{"compound": "Mo4Cu3Pt", "space_group": "Fmm2", "method": "v2-sregTM", "calculated band gap [eV]": 0.00}
{"compound": "ScZnGa2", "space_group": "R-3m", "method": "MS2", "calculated band gap [eV]": 0.00}
{"compound": "Nb4PdAg", "space_group": "Cmmm", "system": "on the lattice of Zr4PdAg", "method": "HSE06", "calculated band gap [eV]": 0.00}
{"compound": "ZnCN2", "space_group": "I-42d", "method": "r²SCAN", "calculated band gap [eV]": 3.86, "measured": "band gap = 4.32 eV (indirect gap)"}
{"compound": "cadmium metasilicate", "space_group": "R-3", "method": "PBE0", "calculated band gap [eV]": 4.94, "measured": "CdSiO3 (P21/c): band gap = 5.1 eV (powder, 10 K, synchrotron UV-VUV luminescence excitation edge)"}
{"compound": "NaLiSrBr4", "space_group": "Cm", "system": "at 1 GPa", "method": "DD-RSH-CAM", "calculated band gap [eV]": 7.31}
{"compound": "IBr3Cl4", "space_group": "Pm", "method": "HSE06+D3(BJ)", "calculated band gap [eV]": 3.18}
{"compound": "As4O7", "space_group": "P-1", "method": "HSE06", "calculated band gap [eV]": 4.16}
{"compound": "gamma-gallium monoselenide", "system": "+1.5% shear strain between [11-20] and [1-100]", "method": "SCAN+rVV10", "calculated band gap [eV]": 1.20, "measured": "unstrained GaSe (R3m): band gap = 2.1 eV (Photoluminescence)"}
{"compound": "beta-gold monoselenide", "method": "r2SCAN-L", "calculated band gap [eV]": 0.00, "measured": "band gap = 0.6 eV (α, bulk)"}
{"compound": "HgInAsSe", "space_group": "R3m", "method": "SCAN", "calculated band gap [eV]": 0.00}
{"compound": "In5B2Sb7", "space_group": "I-4m2", "method": "SG4", "calculated band gap [eV]": 0.00}